Calculated properties

Ir2Ti3Hf3 (space group #155); DFT-LDA; density of states within about 0.2 eV of the Fermi energy 1.205 states/eV per atom
HgTe (space group #216); Stillinger-Weber (force field); V/N 33.7 Å3/atom [measured: volume 33.85 Å³/atom (diffraction)]
Zn3Cd2Mg3O8 (space group #8); GLLB-SC; effective mass of electrons 0.35 m_e
Si5GeSn4 (space group #160), +0.5% (10-10) biaxial strain; GFN1-xTB (tight binding); energy relative to the unstrained structure 0.437 meV per atom; mean in-plane normal stress in the tension-positive convention 0.503 GPa